{"formula": "Li3Ti2O5", "sg": "C2/m", "xc": "r2SCAN", "maximum magnetic moment on an individual atom [μB]": 0.31, "spontaneous magnetization [T]": 0.00, "energy of the lowest non-ferromagnetic order relative to the ferromagnetic state [meV per magnetic atom]": -5}
{"formula": "Bi3O3(OH)S", "sg": "P2_1/m", "xc": "r2SCAN+rVV10", "cell volume per atom [Å³/atom]": 15.2}
{"formula": "Ru2Ir3Be4Si", "sg": "R-3m", "xc": "r2SCAN", "formation enthalpy [eV/atom]": -0.57}
{"formula": "Cs3AuSn4", "sg": "P-4m2", "xc": "r2SCAN", "magnetization M [μ_B/atom]": 0.00}
{"formula": "Ba3Fe2TeO9", "sg": "P6_3/mmc", "xc": "r2SCAN+U", "energy lowering from the most stable collinear to a non-collinear spin structure [meV per magnetic atom]": 0.0, "stabilisation energy of non-collinear magnetic order at fixed crystal structure [meV per magnetic atom]": 0.0, "energy gain of noncoplanar order over the lowest coplanar or collinear state [meV per magnetic atom]": 0.0, "E(trial's own order) − E(lowest order found, collinear or not) [meV per magnetic atom]": 0.0, "net magnetization per magnetic atom after relaxation of the spin directions [μB]": 0.00, "net magnetization after relaxing the spin orientations [T]": 0.00}
{"formula": "BaFeO3", "sg": "P63mc", "xc": "HSE06", "Heyd–Scuseria–Ernzerhof (HSE06) energy gap E_g [eV]": 1.52}
{"formula": "Cs2AuBi", "sg": "Cmme", "xc": "r2SCAN+rVV10", "cell volume per atom [Å³/atom]": 43.9}
{"formula": "HfNbTe", "sg": "P4/nmm", "xc": "r2SCAN+rVV10", "magnetization M [μ_B/atom]": 0.00}
{"formula": "Co3Si", "sg": "P6_3/mmc", "xc": "PBE", "elastic shear modulus [GPa]": 102, "Young's modulus (Y) [GPa]": 270}
{"formula": "NaFeO2", "sg": "I-42d", "xc": "PBE", "calculated density [g/cm³]": 3.36, "energy relative to competing phases [meV atom⁻¹]": 11, "cohesive energy (E_coh) [eV/atom]": 4.58, "experiment": "NaFeO2 (phase not stated): density = 4.05 g/cm³"}
{"formula": "InBr", "sg": "Cmcm", "xc": "r2SCAN+U", "calculated direct band gap [eV]": 1.64, "experiment": "smallest direct gap = 2.33 eV (2 K, polarised reflection)"}
{"formula": "Cs2Cr3S4", "sg": "Fmm2", "xc": "PBE", "magnetization M [μ_B/atom]": 0.00}
{"formula": "MoBe3", "sg": "R-3m", "xc": "r2SCAN", "formation enthalpy [eV/atom]": -0.26}
{"formula": "Ba2GaF7", "sg": "C2/m", "xc": "r2SCAN+rVV10", "calculated energy gap [eV]": 6.87}
{"formula": "CaMoF6", "sg": "P4_2/mcm", "xc": "r2SCAN+U", "cell volume per atom [Å³/atom]": 13.3}
{"formula": "cubic rubidium nickel fluoride", "xc": "r2SCAN+U", "cell volume per atom [Å³/atom]": 13.6, "experiment": "RbNiF3 (P63/mmc): volume = 14.09 Å³/atom (diffraction)"}
{"formula": "LuAP perovskite", "xc": "a calculation of Ce³⁺'s light (PBEsol ΔSCF and a learned potential's force constants)", "spectral width of each of the two Ce³⁺ luminescence bands at T = 300 K [meV]": 288}
{"formula": "thorium oxydifluoride", "sg": "C2/m", "xc": "r2SCAN", "cell volume per atom [Å³/atom]": 13.8}
{"formula": "La8Ru3I2Cl2", "sg": "C2/m", "xc": "r2SCAN+rVV10", "cell volume per atom [Å³/atom]": 31.2}
{"formula": "Gd2U14O31", "sg": "Fmm2", "xc": "r2SCAN+U", "formation enthalpy [eV/atom]": -3.69}
{"formula": "K2NaNiF6", "sg": "I4/mmm", "xc": "r2SCAN+U", "remark": "the magnetic order is undecided", "maximum magnetic moment on an individual atom [μB]": 0.89, "spontaneous magnetization [T]": 0.09, "energy of the lowest non-ferromagnetic order relative to the ferromagnetic state [meV per magnetic atom]": 0.0}
{"formula": "MgRh3", "sg": "I4/mmm", "xc": "r2SCAN", "formation enthalpy [eV/atom]": -0.23}
{"formula": "calcium thioaluminate", "sg": "I-4", "xc": "HSE06", "calculated energy gap [eV]": 5.11, "experiment": "CaAl2S4 (Fddd): band gap = 4.63 eV (single crystal, 300 K, optical energy gap)"}
{"formula": "cesium tetrachloropalladate(II)", "sg": "P4/mmm", "xc": "r2SCAN+rVV10", "cell volume per atom [Å³/atom]": 36.0, "experiment": "volume = 36.76 Å³/atom (diffraction)"}
{"formula": "Zr3Ti3RuZn2", "sg": "P-62m", "xc": "r2SCAN", "calculated density [g/cm³]": 6.55, "cohesive energy (E_coh) [eV/atom]": 4.72, "density of states at the Fermi level [per eV per atom]": 1.08}
{"formula": "Na8LiTe", "sg": "Cmcm", "xc": "PBE", "cell volume per atom [Å³/atom]": 34.0}
{"formula": "LaAuSi", "sg": "I-4m2", "xc": "r2SCAN", "magnetization M [μ_B/atom]": 0.00}
{"formula": "Cr2O3", "sg": "R-3c", "xc": "r2SCAN+rVV10", "bulk modulus [GPa]": 240, "experiment": "bulk modulus = 231 GPa (eskolaite, corundum type, 300 K)"}
{"formula": "RbLi2F3", "sg": "I4/mmm", "xc": "r2SCAN0", "magnetization M [μ_B/atom]": 0.00}
{"formula": "LiCo2AsP", "sg": "P4/mmm", "xc": "r2SCAN", "remark": "the magnetic order is undecided", "maximum magnetic moment on an individual atom [μB]": 0.16, "spontaneous magnetization [T]": 0.05, "magnitude of the spin polarization at the Fermi level [%]": 28, "energy of the lowest non-ferromagnetic order relative to the ferromagnetic state [meV per magnetic atom]": 2}
{"formula": "Li2CdSiS4", "sg": "I-4", "xc": "DD-r2SCANH with spin-orbit coupling", "calculated energy gap [eV]": 5.35, "experiment": "Li2CdSiS4 (Pmn21): band gap = 3.76 eV"}
{"formula": "sodium superoxide", "sg": "Immm", "xc": "r2SCAN", "maximum magnetic moment on an individual atom [μB]": 0.33, "spontaneous magnetization [T]": 0.30, "energy of the lowest non-ferromagnetic order relative to the ferromagnetic state [meV per magnetic atom]": 5}